- ordered GeS₀.₅Se₀.₅ in #26: PBE0@PBE calculated bandgap energy 2.06 eV [measured: GeS0.5Se0.5 (alloy, Pnma): band gap = 1.38 eV (polarised absorption and photoreflectance)]
- CeO₃Sr in #156, ε_biax = -3% in the (0001) plane, all other strains zero: PBEsol+U calculated bandgap energy 2.50 eV
- SSeW in #156: PBE+D3(BJ) lattice constant a 3.213 Å, unit cell dimension c 24.90 Å, mass density 8.798 g/cc, average nearest-neighbour interatomic distance 2.461 Å, distance from sulfur to the closest atom in its first coordination shell 2.412 Å, longest S–neighbour distance in the first coordination sphere 2.421 Å
- Al₂As₅Ga₄N in #156: GFN1-xTB (tight binding) volume per atom 21.3 Å3/atom